At the revPBE level, the (11-20) surface of SnSi5 (space group P3m1) (6.0 Å film, hydrogen-capped) shows a calculated smallest direct gap of 1.548 eV. In the lab, bulk CuCl (F-43m) shows a band gap of 3.4 eV (4 K). According to hybrid DFT (HSE06), a 2D sheet of copper monochloride (space group P4₂/ncm, no. 138) (3 monolayers) has a calculated smallest direct gap of 3.782 eV. According to DFT (PBEsol), the (010) surface of ordered Hf₀.₅Zr₀.₅O₂ (space group Pmmn, no. 59) (3.6 Å thick film) has a calculated smallest direct gap of 3.681 eV. According to hybrid DFT (HSE06), a 2D sheet of Sb₂Se₂Te (space group R3m, no. 160) (1 monolayer) has a calculated smallest direct gap of 1.290 eV. Experiment gives bulk NaI (Fm-3m) a band gap of 5.9 eV (at an uncertain temperature). At the DFT (PBE) level, the (110) surface of rock-salt sodium iodide (9.0 Å thick film) shows a calculated smallest direct gap of 3.300 eV. According to HSE06@PBE, ordered In₀.₅Ga₀.₅Se (space group R3m, no. 160) has a calculated smallest direct gap of 0.913 eV. According to DFT (LDA), a 2D sheet of SbScSe₂Te (space group R3m, no. 160) (1 monolayer) has a calculated smallest direct gap of 0.595 eV. Measurements on bulk AlAs (zincblende, F-43m) find a smallest direct gap of 2.95 eV (300 K). At the PBE+D3 level, the (110) surface of aluminium arsenide (6.0 Å thick film) shows a calculated smallest direct gap of 0.554 eV. At the PBE+D3(BJ) level, the (11-20) surface of ordered Sn₀.₂₅Ge₀.₇₅ (space group R3m, no. 160) (H-terminated 8.5 Å slab) shows a calculated smallest direct gap of 0.730 eV. In experiments on bulk GeBiSbTe4 (trigonal, R-3m), the band gap is 0.2 eV. According to RPBE, a 2D sheet of GeBiSbTe₄ (space group Pm, no. 6) (1 monolayer) has a calculated smallest direct gap of 0.604 eV. According to HSE06@PBE, the (10-10) surface of α-trilithium nitride (9.4 Å thick film) has a calculated smallest direct gap of 2.097 eV. At the LAK level, the (001) surface of BaSeS₃ (space group P2₁/m, no. 11) (13.6 Å thick film) shows a calculated smallest direct gap of 1.606 eV. As measured, bulk InN (zincblende, F-43m) has a band gap of 0.61 eV (direct). According to HSEsol, the (110) surface of cubic indium mononitride (5.4 Å thick film) has a calculated smallest direct gap of 1.432 eV. According to hybrid DFT (HSE06), the (11-20) surface of ordered Si₀.₅Ge₀.₅ (space group P-3m1, no. 164) (H-terminated 9.9 Å slab) has a calculated smallest direct gap of 2.009 eV. At the HSE06@PBE level, MoSSe (space group P3m1, no. 156) shows a calculated smallest direct gap of 1.437 eV. At the DFT (PBE) level, the (10-10) surface of PbSn₂SSe₂ (space group P-3m1, no. 164) (14.5 Å thick film) shows a calculated smallest direct gap of 0.437 eV. Measurements on bulk AgGaS2 (chalcopyrite, I-42d) find a band gap of 2.68 eV. According to PBE+D3, the (110) surface of tetragonal silver gallium disulfide (4.1 Å thick film) has a calculated smallest direct gap of 2.806 eV. According to optB88-vdW, the (010) surface of Ge2STe (space group Cm) (4.0 Å film) has a calculated smallest direct gap of 1.282 eV. In experiments on bulk AgCuS (room-temperature orthorhombic (beta), Cmc21), the band gap is 0.9 eV (optical diffuse reflectance). At the hybrid DFT (HSE06) level, the (010) surface of copper silver sulfide (space group Cmcm, no. 63) (13.5 Å thick film) shows a calculated smallest direct gap of 1.707 eV. At the HSE06@PBE level, the (100) surface of ordered PbSe₀.₈Te₀.₂ (space group C2/m, no. 12) (12.6 Å thick film) shows a calculated smallest direct gap of 1.111 eV. At the DFT (PBE) level, a (10-10) film of ZnSe (about 10 Å thick, with Te for the outermost Se) shows a calculated smallest direct gap of 1.159 eV. At the GLLB-SC level, the (100) surface of GeSi5 (space group Imm2) (7.8 Å film, hydrogen-capped) shows a calculated smallest direct gap of 1.895 eV. In experiments on bulk SrTe (Fm-3m), the smallest direct gap is 3.6 eV (optical spectroscopy). At the PBE0@PBE level, the (110) surface of rock-salt strontium monotelluride (11.9 Å thick film) shows a calculated smallest direct gap of 2.921 eV. At the GLLB-SC level, the (11-20) surface of SrZn2As2 (space group P-3m1) (6.4 Å film) shows a calculated smallest direct gap of 1.553 eV.